Calculations on Cd1 Co2 P2 (I4/mmm) with GGA-PBEsol yield a volume of 13.0 Å³ per atom. With GGA-PBEsol, we obtain for Al2 B3 N5 (I-4m2) a volume of 7.5 Å³ per atom. Calculations on CdSnPAs (I212121) (-1% biaxial strain in the (100) plane) with GGA-PBEsol yield a volume of 26.2 Å³ per atom. Calculations on Al1 Ga1 P2 (P3m1) (+2% uniaxial strain along [11-20]) with MACE-MPA-0 (machine-learned potential) yield a volume of 21.1 Å³ per atom. With HSE, we obtain for epsilon-Cu3Sn (Pmmn) a volume of 14.4 Å³ per atom. In the lab, it shows a volume of 14.05 Å³/atom (diffraction). Calculations on Cr1 Mn2 Mo3 V6 (Cmmm) with SevenNet-0 (machine-learned potential) yield a volume of 13.2 Å³ per atom. With GGA-PBEsol, we obtain for N4 Ti3 (R-3m) a volume of 9.7 Å³ per atom. Calculations on Na3 O4 P1 (I-42m) with GGA-PBEsol yield a volume of 13.6 Å³ per atom. With HSE, we obtain for Cd3 S1 Se3 Te1 Zn2 (Cm) a volume of 26.8 Å³ per atom. With GGA-PBEsol, we obtain for Bi1 K2 Na1 (P6_3/mmc) (-3% biaxial strain in the (0001) plane) a volume of 37.1 Å³ per atom. With r²SCAN, we obtain for Cu1 F6 Mn1 (R-3) (remark: not the ground state) a volume of 11.5 Å³ per atom. Calculations on Ag1 Ni1 Zn5 (P4/mmm) with GGA-PBEsol yield a volume of 14.5 Å³ per atom. Calculations on PbGeSTe (Cm) with vdW-DF3-opt2 yield a volume of 27.0 Å³ per atom. Calculations on TaCr2Mn (F-43m) (+2.4% biaxial strain in the (111) plane) with N12 yield a volume of 12.8 Å³ per atom. With r²SCAN, we obtain for Al2 K2 P2 S1 (C2/m) a volume of 24.4 Å³ per atom. With GGA-PBEsol, we obtain for Cd3 Cu1 (Pmm2) a volume of 17.9 Å³ per atom. Calculations on B4 Ca2 Co4 N1 O1 (Cmmm) (+2.4% uniaxial strain along [100]) with r²SCAN+rVV10 yield a volume of 10.3 Å³ per atom. Calculations on Ta7Mo (P4/mmm) with optB88-vdW yield a volume of 17.8 Å³ per atom. Calculations on SrLaPt2As2 (P-3m1) with r²SCAN yield a volume of 23.1 Å³ per atom. Calculations on α-V2O5 (Pmmn) (+3% biaxial strain in the (100) plane) with MS1 yield a volume of 13.5 Å³ per atom. In the lab, unstrained V2O5 (Pmmn) shows a volume of 12.91 Å³/atom (diffraction). Calculations on Al1 B4 Mg1 (Immm) with SevenNet-l3i5 (machine-learned potential) yield a volume of 9.1 Å³ per atom. Calculations on Pd2 Ti1 (Immm) with LDA yield a volume of 14.4 Å³ per atom. With r²SCAN, we obtain for PtN2 (Pa-3) (+2.4% biaxial strain in the (001) plane) a volume of 9.7 Å³ per atom. Calculations on MoSi2-type Au2Al (+2% biaxial strain in the (110) plane) with HSE yield a volume of 16.6 Å³ per atom.